Simulation summary

| Formula | Space group | System | Functional | Remark | Atomic volume [Å³/atom] | lab value |
|---|---|---|---|---|---|---|
| tetragonal Ge₁₃C | I4̄m2, No. 119 | (001) biaxial strain, ε = -2% | PBEsol | - | 20.6 | - |
| Hf3Ni2Ga | P4/mmm | - | HSE06 | - | 16.8 | - |
| rhombohedral hafnium indium carbide | R3m, No. 160 | - | PBEsol | - | 17.2 | - |
| rhombohedral WAl₅ | R32, No. 155 | - | HSE06 | - | 15.2 | - |
| rhombohedral Cd₆MgS₇ | R3m, No. 160 | - | r2SCAN | - | 25.0 | - |
| rhombohedral cadmium cyanamide | R3̄m, No. 166 | - | optB86b-vdW | - | 13.3 | volume 13.10 Å³/atom (diffraction) |
| cubic ordered Hf₀.₇₅Zr₀.₂₅ | Pm3̄m, No. 221 | - | HSE06 | - | 23.1 | - |
| monoclinic LaCuSnS₃ | P2₁/m, No. 11 | - | r2SCAN | doubtful: it relaxed to a cell whose proportions differ from the given one's by over 8% | 24.8 | - |
| ZrSiO4 | P63mc | - | PBEsol+U | - | 23.4 | ZrSiO4 (I41/amd): volume 10.94 Å³/atom (diffraction) |
| rhombohedral Cd₂Ga₂O₅ | R3m, No. 160 | - | PBEsol | - | 12.5 | - |
| monoclinic ordered Sr₀.₂₅Ca₀.₇₅O₂ | P2, No. 3 | - | r2SCAN | - | 13.2 | - |
| In2PSb | R3m | - | PBEsol | - | 29.8 | - |
| HfSiC2 | Pmc21 | -2.4% biaxial strain in the (001) plane | PBEsol | - | 12.3 | - |
| monoclinic LaInSeS | Pm, No. 6 | - | PBEsol | - | 24.5 | - |
| tetragonal ScTi₂Si₂ | P4/mbm, No. 127 | - | OFR2 | - | 16.0 | - |
| trigonal NbHfC | P3m1, No. 156 | - | PET-MAD-S 1.6 (machine-learned potential) | - | 15.0 | - |
| tetragonal CaYS₂ | P4/mmm, No. 123 | - | r2SCAN | - | 21.8 | - |
| rhombohedral ordered Ga₀.₆Al₀.₄As₀.₈Sb₀.₂ | R3m, No. 160 | - | GFN1-xTB (tight binding) | - | 24.0 | - |
| Sr2Bi2O7 | Imma | - | HISS | - | 14.7 | - |
| Ba2Zn4Bi3P | C222 | +3% biaxial strain in the (001) plane | r2SCAN+SOC | - | 27.5 | - |
| tetragonal Au₄Ag | I4/mmm, No. 139 | - | PET-OMat-S (machine-learned potential) | - | 17.9 | - |
| TaNi5 | Cmmm | -2.25% biaxial strain in the (001) plane | HISS | - | 11.1 | - |
| cubic boron arsenide | - | - | r2SCAN | - | 13.7 | volume 13.63 Å³/atom (diffraction) |
| tetragonal Cs₂MnI₅Br | I4mm, No. 107 | - | r2SCAN | - | 41.3 | - |